Calculated properties

At the LDA level, the V-Cr compound V<sub>3</sub>Cr (Fm-3m, cubic) shows a lowest ω<sub>opt</sub>(Γ) (< 0 if imaginary) of 253.2 cm⁻¹.
According to LDA, SnSe<sub>2</sub> (tin diselenide) (R-3m, rhombohedral) (remark: doubtful: it relaxed to a cell whose proportions differ from the given one's by over 8%) has a near-Fermi-level density of states (DOS, window half-width ≈ 0.2 eV) of 0.274 states/eV per atom and a Fermi-surface average of v<sub>F</sub> of 3.484 10⁵ m/s.
According to MACE-MPA-0 (machine-learned potential), the hafnium lead arsenide Hf<sub>2</sub>PbAs<sub>3</sub> (P-4m2, tetragonal) has a volume of 20.8 Å^3/atom.
At the PBEsol level, the cobalt nickel tungsten arsenide CoNiW<sub>2</sub>As<sub>4</sub> (P-3m1, trigonal) shows a bulk modulus K of 193 GPa.
At the r²SCAN level, the Ca-Cu-In compound CaCu<sub>2</sub>In (P4/mmm, tetragonal) shows an ab-plane ρ × λ of 12.50 10⁻¹⁶ Ω m² and a ρ<sub>0λ</sub> along c of 6.211 10⁻¹⁶ Ω m².
According to r²SCAN, alpha-rhombohedral boron ((0001) plane strained biaxially by -2.4%) has a volume of 6.9 Å^3/atom. When unstrained B (R-3m) is measured, the volume is 7.32 Å³/atom (diffraction).
According to PBEsol, the Ag-Cu-Zn compound AgCu<sub>2</sub>Zn<sub>4</sub> (I4/mmm, tetragonal) has a near-Fermi-level density of states (DOS, window half-width ≈ 0.2 eV) of 0.216 states/eV per atom.
According to AK13, cubic CaSiO3 perovskite (Pm-3m) has a calculated bandgap of 5.03 eV.
At the r²SCAN level, 4H-silicon carbide (P6<sub>3</sub>mc, hexagonal) ((11-20) plane strained biaxially by -0.5%) (remark: without LO-TO splitting) shows a highest-frequency Γ mode without LO–TO splitting of 939 cm⁻¹. Experiment gives unstrained SiC (3-layer polytype, F-43m) a highest zone-centre phonon of 795 cm⁻¹ (Raman).
According to PBEsol, the Sr-Ti-Pt-Ga compound SrTiPt<sub>2</sub>Ga (I-4m2, tetragonal) ((001) plane strained biaxially by -1.5%) has a volume of 19.4 Å^3/atom.
At the PET-MAD-S 1.6 (machine-learned potential) level, YNbSe4 (C2/c) (+2% biaxial strain in the (010) plane, other dimensions held) shows a strain energy E<sub>s</sub> of 9.804 meV/atom and an avg. in-plane stress (+ = tension) of 3.026 GPa.
According to PBEsol, the zirconium tantalum molybdenum silicide ZrTaMoSi<sub>6</sub> (P2, monoclinic) has a volume of 14.5 Å^3/atom.